According to HSE06@PBE, the (001) surface of diamond cubic Si (20.4 Å film, hydrogen-capped) has a calculated band gap of 1.4 eV. Experimentally, bulk Si (adamantine, Fd-3m) has a band gap of 1.12 eV (300 K). According to DFT-LDA, SnSiO₄ (space group P4̄2₁m) has a calculated band gap of 2.3 eV. According to DFT-LDA, the (112̄0) surface of ZnCu₃ (space group R3̄m) (5.1 Å film) has a calculated band gap of 0.0 eV. At the DFT-LDA level, the (010) surface of TiZrPb₂O₆ (space group Amm2) (16.1 Å film) shows a calculated band gap of 2.3 eV. According to DFT (PBE), RuCePO (space group P4/nmm) has a calculated band gap of 0.0 eV. In experiments on it, the band gap is 0 eV (ZrCuSiAs type, a metal, no gap). According to DFT (PBE), the (001) surface of RuO2 (space group P42/mnm) (9.3 Å film) has a calculated band gap of 0.0 eV. Experiment gives bulk RuO2 (P42/mnm) a band gap of 0 eV (a metal, no gap). According to DFT (PBEsol), the (110) surface of B2 CoAl (space group Pm-3m) (16.2 Å film) has a calculated band gap of 0.0 eV. As measured, bulk CoAl (Pm-3m) has a band gap of 0 eV (metallic, no gap). At the DFT (PBE) level, the (010) surface of Mo₂WTa₂ (space group Fmmm) (9.1 Å film) shows a calculated band gap of 0.0 eV. According to DFT (PBE), TaK₂SbO₆ (space group P4/mmm) has a calculated band gap of 0.3 eV. At the hybrid DFT (HSE06) level, the (10-10) surface of Sc2InN3 (space group P-3m1) (8.4 Å film) shows a calculated band gap of 0.8 eV. At the WC level, the (110) surface of BeNi (space group Pm-3m) (7.3 Å film) shows a calculated band gap of 0.0 eV. At the BLYP level, the (100) surface of InGa2P2As (space group Imm2) (8.1 Å film) shows a calculated band gap of 1.3 eV. According to WC, the (010) surface of IrCS4 (space group P21/c) (5.7 Å film) has a calculated band gap of 0.0 eV. According to MS2, the (112̄0) surface of wurtzite InN (space group P6₃mc) (7.1 Å film) has a calculated band gap of 0.6 eV. Measurements on bulk InN (P63mc) find a band gap of 0.67 eV. According to rev-vdW-DF2, the (010) surface of TiHfN (space group Cmmm) (3.7 Å film) has a calculated band gap of 0.0 eV. According to vdW-DF-cx, the (110) surface of SrSi₂ (space group I4₁/amd) (7.7 Å film) has a calculated band gap of 0.0 eV. As measured, bulk SrSi2 (P4132) has a band gap of 0.04 eV (infrared optical conductivity). According to rev-vdW-DF2, a freestanding sheet of GeBi₂Te₄ (space group R3m) (1 layer) has a calculated band gap of 0.4 eV. In the lab, bulk GeBi2Te4 (R-3m) shows an optical gap of 0.23 eV (298 K). At the PBE+D3 level, Sn₂ZnO₅ (space group Cmcm) shows a calculated band gap of 0.7 eV. At the hybrid DFT (HSE06) level, a sheet of NbS2Cl2 (space group C2/m) (2 layers) (remark: doubtful: the step to a band edge, which was taken from another method's bands, may not hold here) shows a calculated band gap of 2.5 eV. In experiments on bulk NbS2Cl2 (C2/m), the band gap is 1.89 eV (single crystal, 298 K, indirect, optical absorption). According to PBE+D3(BJ), the (010) surface of ZnMg₂O₃ (space group C2/m) (13.6 Å film) has a calculated band gap of 1.5 eV. At the HSE06@PBE level, a freestanding sheet of W₂SSe₃ (space group P2/m) (2 layers) shows a calculated band gap of 1.8 eV. According to HSE03, Sn4TeSe3 (space group Pm-3m) (remark: doubtful: the step to a band edge, which was taken from another method's bands, may not hold here) has a calculated band gap of 0.0 eV. At the DFT (PBE) level, GaAlIn₂P₃As (space group Cm) shows a calculated band gap of 0.8 eV. At the HSE06@PBE level, the (100) surface of LiBeAs (space group P4/nmm) (5.6 Å film) shows a calculated band gap of 1.1 eV.